Computed values

cubic ordered Zr0.75Ti0.25O2 [#215]
functional: HSE06 hybrid DFT
calculated band gap Eg: 5.1 eV

orthorhombic Cu-Zn-Sn compound CuZnSn [#69]
functional: DFT (PBEsol)
calculated band gap Eg: 0.0 eV

gallium(III) nitride (GaN), (110)-oriented slab, about 8 Å thick
functional: DFT (PBEsol)
calculated band gap Eg: 1.6 eV

wurtzite cadmium telluride
functional: HSE03
calculated band gap Eg: 1.4 eV
measured: CdTe (P63mc): band gap = 1.47 eV (film, UV-Vis absorption)

chalcopyrite AgInSe2 [I-42d]
functional: r²SCAN+rVV10
calculated band gap Eg: 0.4 eV
measured: band gap = 1.22 eV (single crystal, 295 K, optical absorption edge)

TaMoSe2S2, two-dimensional structure
functional: r2SCAN meta-GGA
calculated band gap Eg: 0.0 eV

rhombohedral indium (In) [#166], (0001) facet, 9.8 Å film
functional: WC
calculated band gap Eg: 0.0 eV
measured: bulk In (I4/mmm): band gap = 0 eV (a metal, no gap)

In2Ga3AlAsP5 [P1]
functional: PBE+D3
calculated band gap Eg: 1.1 eV